First-principles data

manganese nickel gallium boride (Mn2NiGa2B2) (P2/m) | r2SCAN meta-GGA | maximum on-site magnetic moment: 2.82 μB | μ0M: 0.00 T | modulus of the electron spin polarization P(EF): 0.00 % | energy advantage of parallel spin alignment over the best alternative arrangement: -69 meV per magnetic atom
manganese iron oxide (MnFe3O4) (P-1) | r2SCAN+U | maximum on-site magnetic moment: 4.19 μB | μ0M: 0.14 T | energy advantage of parallel spin alignment over the best alternative arrangement: -36 meV per magnetic atom
yttrium tungsten oxide (YWO4) (Cmmm) | r2SCAN+U | maximum on-site magnetic moment: 0.44 μB | μ0M: 0.00 T | energy advantage of parallel spin alignment over the best alternative arrangement: -1 meV per magnetic atom
iron nickel silicide (Fe2NiSi) (Fm-3m) | OFR2 | maximum on-site magnetic moment: 1.45 μB | μ0M: 0.90 T | modulus of the electron spin polarization P(EF): 57 % | energy advantage of parallel spin alignment over the best alternative arrangement: 15 meV per magnetic atom [experiment: Fe2NiSi (inverse Heusler, Hg2CuTi type, F-43m): saturation moment per atom 1.025 μB (SQUID magnetometry)]
copper manganese aluminum telluride (Cu6Mn13Al5Te24) (C222) | r2SCAN+rVV10 | maximum on-site magnetic moment: 4.32 μB | μ0M: 0.03 T | modulus of the electron spin polarization P(EF): 99 % | energy advantage of parallel spin alignment over the best alternative arrangement: -84 meV per magnetic atom
intermetallic FePd6 (C2/m) | r2SCAN meta-GGA | maximum on-site magnetic moment: 3.59 μB | μ0M: 0.62 T | modulus of the electron spin polarization P(EF): 61 %
intermetallic MnCd2In4Pb2 (P-1) | r2SCAN meta-GGA | maximum on-site magnetic moment: 4.16 μB | μ0M: 0.00 T | modulus of the electron spin polarization P(EF): 0.00 % | energy advantage of parallel spin alignment over the best alternative arrangement: -13 meV per magnetic atom
Ti11Ge4Si (I422) | r2SCAN meta-GGA (remark: the magnetic order is undecided) | maximum on-site magnetic moment: 0.43 μB | μ0M: 0.00 T | modulus of the electron spin polarization P(EF): 0.00 % | energy advantage of parallel spin alignment over the best alternative arrangement: -1 meV per magnetic atom
Mo2CF2 (P-3m1) | r2SCAN+D4 | maximum on-site magnetic moment: 0.83 μB | μ0M: 0.00 T | energy advantage of parallel spin alignment over the best alternative arrangement: -66 meV per magnetic atom
gadolinium nickel antimonide (Gd3NiSb3) (Imm2) | r2SCAN meta-GGA | maximum on-site magnetic moment: 7.05 μB | μ0M: 0.00 T | modulus of the electron spin polarization P(EF): 0.00 % | energy advantage of parallel spin alignment over the best alternative arrangement: -7 meV per magnetic atom
intermetallic CoGa (R-3m) | r2SCAN meta-GGA (remark: the magnetic order is undecided) | maximum on-site magnetic moment: 2.13 μB | μ0M: 0.26 T | modulus of the electron spin polarization P(EF): 25 % | energy advantage of parallel spin alignment over the best alternative arrangement: 1 meV per magnetic atom
ordered Cd0.5Zn1.5Ni2PdPtO8 (Pmm2) | r2SCAN+U | maximum on-site magnetic moment: 1.69 μB | μ0M: 0.00 T | energy advantage of parallel spin alignment over the best alternative arrangement: -4 meV per magnetic atom
Fe3Pt (P4/mmm) | r2SCAN meta-GGA | maximum on-site magnetic moment: 3.13 μB | μ0M: 2.07 T | modulus of the electron spin polarization P(EF): 55 % | energy advantage of parallel spin alignment over the best alternative arrangement: 142 meV per magnetic atom [experiment: Fe3Pt (Cu3Au (L1_2) type, ordered, Pm-3m): saturation moment per atom 2.2 μB (extrapolated to 0 K, magnetization); Fe3Pt (Pm-3m): ordered moment 2.7 μB (for Fe)]
ZrWO4 (I41/amd) | r2SCAN+U | maximum on-site magnetic moment: 1.13 μB | μ0M: 0.37 T | energy advantage of parallel spin alignment over the best alternative arrangement: 2 meV per magnetic atom
calcium copper oxide (CaCu2O3) (Cmmm) | HSEsol | maximum on-site magnetic moment: 0.66 μB | μ0M: 0.00 T | energy advantage of parallel spin alignment over the best alternative arrangement: -161 meV per magnetic atom [experiment: CaCu2O3 (Pmmn): ordered moment 0.2 μB (for Cu)]
L10 NiPd (P4/mmm) | r2SCAN meta-GGA | maximum on-site magnetic moment: 0.96 μB | μ0M: 0.55 T | modulus of the electron spin polarization P(EF): 80 % | energy advantage of parallel spin alignment over the best alternative arrangement: 59 meV per magnetic atom